First-principles data

compound	symmetry	case	theory	remark	result	experiment
K5H4F	R-3m, No. 166	shear strain of +2.4% between the [0001] and [11-20] directions	r2SCAN	without LO-TO splitting	top zone-centre optical mode 813 cm-1	-
FrCdCl3	Pm-3m	-	PBEsol+SOC	-	m_e* 0.23 m₀	-
NaSbSe2	R-3m, No. 166	-	HSE12s	-	calculated lowest direct band-gap energy E_dir 1.442 eV	NaSbSe2 (Fm-3m): band gap 1.3 eV (298 K, approximate)
RbLiZnO2	C2/m, No. 12	-	PBEsol	-	enthalpy of formation -1.6 eV/atom	-
In4Al3PAs6	R3m, No. 160	-	r2SCAN	-	lowest optical phonon frequency at Γ (imaginary shown as negative) 30.25 cm-1	-
Li2Tl2STe3	C2, No. 5	+1% biaxial strain in (001), no Poisson relaxation	PBEsol	-	lowest optical phonon frequency at Γ (imaginary shown as negative) 37.13 cm-1	-
K2AuBi	Cmcm, No. 63	-	PBEsol	-	cell volume per atom 34 Å³/atom	-
antiperovskite Mg3NSb	-	-	HSE06	-	calculated lowest direct band-gap energy E_dir 1.601 eV	Mg3NSb (Pm-3m): smallest direct gap 1.3 eV (film, 295 K, optical absorption onset)
Co2NbSi2	I4/mmm	on the lattice of Co2HfSi2	MS2	-	near-Fermi-level density of states (DOS, window half-width ≈ 0.2 eV) 0.470 states/eV per atom	-
Cu2AlSi	Fm-3m, No. 225	-	SevenNet-l3i5 (machine-learned potential)	doubtful: the cell is unstable against strain in DFT	elastic stiffness constant C11 105.0 GPa; elastic stiffness constant C12 129.9 GPa; elastic stiffness constant C44 17.64 GPa	-
SnSi3Ge6	Cm, No. 8	-	HSE12	doubtful	m_e* 0.14 m₀	-
HfTe2	R-3m	-	rVV10	-	near-Fermi-level density of states (DOS, window half-width ≈ 0.2 eV) 0.247 states/eV per atom; ⟨v_F⟩ 4.363 10⁵ m/s	-